DFT results

Cs2PbSnBr6 [P4/m] was studied in PET-OMat-S+D3(BJ) (machine-learned potential), where its G$_{Hill}$ equals 7.71 GPa, its Hill Young's modulus E$_{H}$ equals 20.56 GPa, its C$_{11}$ equals 26.39 GPa, its C$_{12}$ equals 17.79 GPa, its C$_{13}$ equals 12.90 GPa and its C$_{33}$ equals 48.93 GPa.

Within RPBE, ScVSi2S2 [P4mm] is found to have an average DOS within approximately ±0.2 eV of the Fermi level of 0.478 states/eV per atom.

CaPbZr$_{2}$O$_{6}$ [Amm2, #38] (P = 8 GPa) was studied in MACE-MPA-0 (machine-learned potential), where its average volume per atom equals 13.6 Å3/atom.

Cu3Co3O8 [R-3m] was studied in DFT-PBE, where its magnetic moment equals 0.27 Bohr magnetons per atom.

tetragonal perovskite PbTiO$_{3}$ was studied in GLLB-SC (remark: doubtful), where its electron effective mass m* equals 1.05 m0.

Within PBE+D3(BJ), Ga$_{8}$Se$_{7}$S [P3m1, #156] (P = 0.5 GPa) is found to have a volumetric change of -1.617 %.

W$_{4}$Se$_{7}$Te [P3m1, #156] (under biaxial strain of -1.5% in the (0001) plane) was studied in GFN1-xTB (tight binding), where its hole effective mass m$_{h}$* harmonically averaged over directions equals 0.695 m0, its E$_{strain}$ equals 5.468 meV/atom and its average in-plane stress (tensile positive) equals -3.208 GPa.

CdHgBe$_{3}$Se$_{5}$ [Imm2, #44] (-2.4% uniaxial strain parallel to [100]) was studied in vdW-DF2 (remark: doubtful: it includes the strain energy of another functional's geometry), where its E$_{strain}$ equals 23.74 meV/atom.

Zn6SnO8 [Fm-3m] was studied in SevenNet-l3i5 (machine-learned potential), where its G$_{Hill}$ equals 48.97 GPa, its Hill Young's modulus E$_{H}$ equals 131.5 GPa, its C$_{11}$ equals 181.1 GPa, its C$_{12}$ equals 117.7 GPa, its C$_{44}$ equals 65.53 GPa and its Poisson's ratio from the Hill-averaged bulk and shear moduli equals 0.342.

Within revPBE, an isolated sheet of Al3 S1 Se1 Te1 is found to have a CBM depth below vacuum of 3.70 eV.

B$_{2}$NP [P$\bar{6}$m2, #187] (P = 1.5 GPa) was studied in r2SCAN+rVV10, where its volumetric change equals -4.580 %.

Within PBE+D3(BJ), Pd$_{2}$Te$_{2}$SeS [P3m1, #156] (ordered P3m1 structure with 25% unlike-atom pairs) is found to have a heat of formation of -0.30 eV/atom.

Sc$_{2}$Ge$_{2}$Te$_{5}$ [P$\bar{3}$m1, #164] was studied in revTPSS (remark: doubtful: it includes the strain energy of another functional's geometry), where its heat of formation equals -0.71 eV/atom.

Within DFT-PBEsol, ZnMgFeH6 [F-43m] (remark: without LO-TO splitting) is found to have a highest phonon wavenumber at q = 0 (without LO–TO splitting) of 1962 cm^-1.

KYHf$_{2}$O$_{6}$ [P4/mmm, #123] was studied in DFT-r2SCAN (remark: doubtful: it includes the strain energy of another functional's geometry), where its heat of formation equals -3.53 eV/atom.

Within r2SCAN+D3(BJ)-ATM, AgGaSSe [P3m1, #156] (in the unit cell of InGaSSe) is found to have an average DOS within approximately ±0.2 eV of the Fermi level of 0.683 states/eV per atom.

LaMn$_{2}$Ag$_{3}$ [P6/mmm, #191] was studied in WC, where its magnetic moment equals 1.19 Bohr magnetons per atom.

Within SevenNet-l3i5 (machine-learned potential), Ca$_{2}$CuNiO$_{6}$ [P4/mmm, #123] is found to have a frequency of the lowest Γ-point optical mode (negative values denote imaginary frequencies) of -85.00 cm^-1.

Be$_{2}$ZnBr$_{6}$ [C222, #21] was studied in SevenNet-l3i5 (machine-learned potential), where its heat of formation equals -0.98 eV/atom.

SiO$_{2}$ [Ima2, #46] (biaxially strained by +1.6% in the (001) plane, cell otherwise fixed) was studied in HSE06@PBE, where its calculated smallest direct gap equals 7.465 eV. Experimentally, unstrained SiO2 (P42/mnm) has an optical gap of 8.75 eV (single crystal, 290 K, optical absorption threshold).

Within MACE-MPA-0 (machine-learned potential), Hg$_{5}$S$_{3}$Se$_{2}$ [R3m, #160] (remark: without LO-TO splitting) is found to have a highest phonon wavenumber at q = 0 (without LO–TO splitting) of 248 cm^-1.

WMoS$_{4}$ [P$\bar{6}$m2, #187] (+1% uniaxial strain parallel to [11$\bar{2}$0]) was studied in GFN1-xTB (tight binding) (remark: doubtful: it relaxed to a cell whose proportions differ from the given one's by over 8%), where its frequency of the lowest Γ-point optical mode (negative values denote imaginary frequencies) equals 22.40 cm^-1.

Within DFT-PBEsol, K$_{2}$PtC$_{2}$ [P$\bar{3}$m1, #164] (remark: without LO-TO splitting) is found to have a highest phonon wavenumber at q = 0 (without LO–TO splitting) of 1804 cm^-1. In experiments on it, the highest zone-centre phonon is 1840 cm⁻¹ (powder, Raman).

beta-MoSi$_{2}$ was studied in DFT-r2SCAN, where its calculated smallest direct gap equals 0.688 eV.

AgAu$_{2}$Sn [Pmm2, #25] (+3.6% uniaxial strain parallel to [010]) was studied in PET-OMat-S (machine-learned potential), where its E$_{strain}$ equals 2.789 meV/atom and its tension-positive uniaxial stress equals 0.806 GPa.

Ba$_{2}$ZrTiO$_{6}$ [Pmm2, #25] (+0.75% uniaxial strain parallel to [001]) was studied in DFT-r2SCAN, where its longest center-to-vertex distance in the Ba coordination polyhedron equals 3.021 angstrom and its mean strain normal to the load axis equals -0.158 %.

Within DFT-HSE06, TiSiO$_{4}$ [P2, #3] (-3% uniaxial strain parallel to [001]) is found to have a calculated smallest direct gap of 5.821 eV.

orthorhombic CMoN4Ti4 [Imm2] (+0.75% uniaxial strain parallel to [010]) was studied in SevenNet-0 (machine-learned potential), where its average volume per atom equals 9.8 Å3/atom.

Pr2Mn3Sb4S12 [Cm] was studied in DFT-PBE, where its lattice parameter along the a axis equals 20.07 angstrom, its unit-cell parameter b equals 3.907 angstrom, its unit-cell edge length c equals 14.98 angstrom and its conventional-cell β equals 126.7 °.

wurtzite HgSe (in the unit cell of CdSe) was studied in DFT-PBEsol (remark: doubtful), where its G$_{Hill}$ equals 10.97 GPa, its Hill Young's modulus E$_{H}$ equals 31.07 GPa, its C$_{11}$ equals 76.38 GPa, its C$_{12}$ equals 58.80 GPa, its C$_{13}$ equals 48.02 GPa and its C$_{33}$ equals 89.56 GPa. Experiment gives unstrained HgSe (F-43m) a shear modulus of 14.8 GPa (isotropic average of measured elastic constants).

Within DFT-PBEsol, HfGeTiSiO8 [I-4m2] is found to have an average volume per atom of 10.8 Å3/atom.

Within DFT-PBE, SnSi4C5 [R3m] (-1.6% uniaxial strain along [0001]) is found to have a mean strain normal to the load axis of 0.186 %.